First-principles data

Ir2GaBi [P-6m2]
functional: PET-OMAD-S (machine-learned potential)
elastic stiffness c44: 81.61 GPa
Poisson's ratio νH in the Hill approximation: 0.368
longitudinal wave velocity of the polycrystalline aggregate: 3.728 km/s
transverse sound velocity vt of the polycrystalline aggregate: 1.702 km/s
ΘD (elastic): 215.1 K

hexagonal CTa [P6_3/mmc, #194], initially NiAs-type
functional: SevenNet-0 (machine-learned potential)
polycrystalline shear modulus in the Voigt-Reuss-Hill approximation: 127.4 GPa
Young's modulus (Voigt–Reuss–Hill average): 330.1 GPa
energy relative to the P-62m phase: -99.66 meV per atom
experiment: CTa (B1, Fm-3m): shear modulus = 220 GPa (300 K); CTa (Fm-3m): Young's modulus = 560 GPa

monoclinic S5Se3Sn4 [Pm, #6], using the W4S5Se3 cell parameters
functional: PBE+D3(BJ)
computed E_gap: 0.00 eV
experiment: unstrained SnS1.25Se0.75 (alloy, P-3m1): optical gap = 1.71 eV (300 K, piezoreflectance)

trigonal Mn2Sb2Sc [P-3m1, #164], +2.4% equibiaxial strain in (0001), other strain components zero
functional: PBEsol
DOS near EF (about ±0.2 eV): 0.780 states/eV per atom
max. atomic spin moment ms: 3.385 μB
average in-plane stress (tensile positive): 3.511 GPa

tetragonal O4RuTi [P-42_1m, #113], -0.5% uniaxial strain parallel to [001]
functional: PBE
DOS near EF (about ±0.4 eV): 0.520 states/eV per atom
E_strain: 0.162 meV per atom
uniaxial tensile stress (negative in compression): -0.885 GPa

trigonal NbS4Te4W3 [P3m1, #156], (0001) plane strained biaxially by +2.4%
functional: r2SCAN+D3(BJ)
V/N: 22.5 A^3/atom

orthorhombic CGe2Te6 [C222, #21]
functional: MACE-MPA-0 (machine-learned potential)
V/N: 41.3 A^3/atom

trigonal Ag2InSn [P3m1, #156], (0001) plane strained biaxially by -1.6%
functional: PBEsol
V/N: 20.6 A^3/atom

trigonal As3Ga4Sb [P3m1, #156]
functional: r2SCAN
formation energy: -0.36 eV per atom

TiSn2S4Se2 [P-3m1]
functional: PBE+D3(BJ)
formation energy: -0.73 eV per atom

orthorhombic Cd3Ga2Pt3 [Pmm2, #25], +1.6% uniaxial strain parallel to [001]
functional: PBE
cell parameter a: 4.179 angstrom
b lattice parameter: 7.218 angstrom
volumetric mass density: 11.83 g/cm^3
mean NN distance: 2.628 angstrom
smallest first-neighbour distance of gallium: 2.430 angstrom
longest Ga–X distance (X = first-shell neighbor): 2.938 angstrom

rhombohedral O4TiZr [R-3m, #166]
functional: BLYP
computed E_gap: 1.62 eV
experiment: O4TiZr (alloy, Pbcn): band gap = 3.65 eV (diffuse reflectance at room temperature)

hcp Ru [P63/mmc], -1% biaxial strain in the (0001) plane
functional: PBEsol
DOS near EF (about ±0.2 eV): 0.758 states/eV per atom
average vF: 7.111 10⁵ m/s
average in-plane stress (tensile positive): -7.688 GPa

monoclinic CdMg6O8Zn [C2/m, #12], under uniaxial strain of +2.25% in the [100] direction, other dimensions fixed
functional: vdW-DF
directionally averaged hole effective mass (harmonic mean): 1.107 m_e
E_strain: 4.769 meV per atom
uniaxial tensile stress (negative in compression): 6.208 GPa

MnPd3 [Pm-3m]
functional: r2SCAN+rVV10
DOS near EF (about ±0.2 eV): 0.765 states/eV per atom
average vF: 4.237 10⁵ m/s
spin polarisation of the electronic states near the Fermi level: -33.86 %
max. atomic spin moment ms: 4.131 μB
experiment: MnPd3 (tetragonal, I4/mmm): ordered moment = 4.1 μB (for Mn, 77 K)

hexagonal GaLi2Mg [P6_3/mmc, #194]
functional: PET-MAD-S 1.6 (machine-learned potential)
formation energy: -0.19 eV per atom

corundum-type Ga2O3, (11-20) plane strained biaxially by -0.5%
functional: PET-OMat-S (machine-learned potential)
V/N: 10.0 A^3/atom
experiment: unstrained Ga2O3 (C2/m): volume = 10.44 Å³/atom (273 K, diffraction)

tetragonal AgCsO [I4/mmm, #139], starting from the I4/mmm structure
functional: PBE
computed minimum vertical band gap: 1.458 eV

orthorhombic CGe2PbSi2 [Imm2, #44]
functional: PBE
formation energy: 0.45 eV per atom

trigonal NbS3SeW [P3m1, #156]
functional: PBE+D3(BJ)
volumetric mass density: 6.720 g/cm^3
mean NN distance: 2.458 angstrom
cell parameter a: 3.260 angstrom
unit cell dimension c: 12.13 angstrom
⟨dNN⟩ (Nb site, 6-fold coordination): 2.458 angstrom

orthorhombic MgO2Sn [Imma, #74], -1.2% uniaxial strain parallel to [010]
functional: HSE06@PBE
computed minimum vertical band gap: 2.459 eV

hexagonal LiMg [P-6m2, #187], (10-10) plane strained biaxially by -0.75%
functional: PBEsol
DOS near EF (about ±0.2 eV): 0.480 states/eV per atom
average vF: 8.165 10⁵ m/s
E_strain: 0.396 meV per atom
average in-plane stress (tensile positive): -0.349 GPa

monoclinic Ge5Se7Sn2 [C2/m, #12]
functional: WC
V/N: 23.9 A^3/atom

monoclinic MoO4Se [P2/m, #10]
functional: PBE
magnetization M: 0.00 μB per atom